Formula	Symmetry	Case	lab value	Functional	Remark	Volume per atom [A^3/atom]
ZrSi3C4	R3m	-	-	DFT-PBEsol	-	11.8
Sr2ZrSnO6	I4/m, tetragonal	(001) in-plane biaxial strain of +0.75%	-	PET-MAD-S 1.6 (machine-learned potential)	-	13.7
Cu2ZnSnS4	I-4	-	volume 20.02 Å³/atom (293 K, diffraction)	RPBE	-	21.7
NbW2MoSe8	P3m1, trigonal	at 4 GPa	-	GFN1-xTB (tight binding)	-	17.6
theta-TaN	P-6m2	-0.5% biaxial strain in the (0001) plane	unstrained TaN (P-6m2): volume 10.78 Å³/atom (diffraction)	DFT-PBE	-	10.8
ordered YTa0.5Nb0.5O4	P2, monoclinic	at 12 GPa	-	DFT-r2SCAN	-	11.5
RhCoAl4	P4/mmm, tetragonal	-	-	DFT-PBEsol	-	15.6
ordered AlSe0.5S0.5	P-6m2, hexagonal	P-6m2-ordered, unlike-pair fraction 0%	-	PBE+D3(BJ)	-	23.0
Ag2In2Bi	P3m1, trigonal	-	-	PET-OMat-S (machine-learned potential)	-	25.6
chromium disulfide	I-42d, tetragonal	-	-	rev-vdW-DF2	-	21.3
ordered Zr0.5Ti0.5O2	P-4m2, tetragonal	at 8 GPa	-	rigid-ion Morse (force field)	-	10.6
diniobium pentoxide	I4/mmm, tetragonal	-	Nb2O5 (C2/c): volume 11.91 Å³/atom (diffraction)	PW91	-	19.3
indium monophosphide	-	under uniaxial strain of +2% in the [111] direction	unstrained InP (F-43m): volume 25.27 Å³/atom (diffraction)	Vashishta (force field)	-	25.5
Cs2PtC2	P-3m1, trigonal	under uniaxial strain of +3% in the [0001] direction	unstrained Cs2PtC2 (P-3m1): volume 28.71 Å³/atom (diffraction)	DFT-PBE	-	30.8
CaCuP	P6_3/mmc, hexagonal	(0001) in-plane biaxial strain of +1%	-	DFT-PBEsol	doubtful: the cell may not be fully relaxed	18.0
ordered W0.625Mo0.375	P2, monoclinic	at 8 GPa	-	EAM (force field)	-	15.4
Mo3Ag	P2/m	+1.5% uniaxial strain along [100]	-	PET-MAD-S 1.6 (machine-learned potential)	-	16.1
DyTiSi	P4/nmm, tetragonal	-	-	DFT-PBE	-	20.8
NbWAl	P-6m2	-	-	DFT-PBE	-	17.0
In4AsN3	P-43m, cubic	under uniaxial strain of -1.5% in the [001] direction	-	GFN1-xTB (tight binding)	-	19.4
Ge	P43212	-	volume 20.45 Å³/atom (diffraction)	GFN1-xTB (tight binding)	-	22.4
TiTa4NbC6	P3m1, trigonal	under uniaxial strain of +1.6% in the [0001] direction	-	PET-OMat-S (machine-learned potential)	-	11.2
Ga4PN3	P-43m	at 15 GPa	-	DFT (LDA)	-	12.0
AuSn8Sb	C222, orthorhombic	(001) in-plane biaxial strain of +1.5%	-	PET-OMAD-S (machine-learned potential)	-	26.8
Sr3O2S	P-3m1, trigonal	-	-	MACE-MPA-0+D3(BJ) (machine-learned potential)	-	20.1
Sc2GeSiO7	Cm, monoclinic	-	-	DFT-r2SCAN	-	12.0
germanium antimonide	Pm-3m, cubic	-	-	DFT-PBE	-	23.0
lithium hydride	Fm-3m, cubic	-	volume 8.45 Å³/atom (diffraction)	PET-MAD-S 1.6 (machine-learned potential)	-	8.0
PbCr2GeO6	P4mm, tetragonal	-	-	rev-vdW-DF2	-	12.5
rock-salt barium monotelluride	-	-	volume 42.62 Å³/atom (diffraction)	DFT-PBEsol	-	41.9
Ti2SiO	Cmmm, orthorhombic	-	-	DFT-PBEsol	-	13.5
NaLaPb2O6	P4/mmm	-	-	DFT-r2SCAN	-	14.9